Simulation summary

DFT (PBE) run on VWSSe3 (P3m1), +3% biaxial strain in the (0001) plane finished: near-Fermi-level density of states (DOS, window half-width ≈ 0.2 eV) = 0.173 states/eV per atom, spin polarization near the Fermi level = -52.43 %, largest single-site spin moment (m_max) = 1.170 μB
SevenNet-l3i5 (machine-learned potential) run on ZnTe (P6_3mc), started as P63mc (form 1) finished: V/N = 30 Å³ per atom [experimental value: ZnTe (F-43m): volume = 28.22 Å³/atom (diffraction)]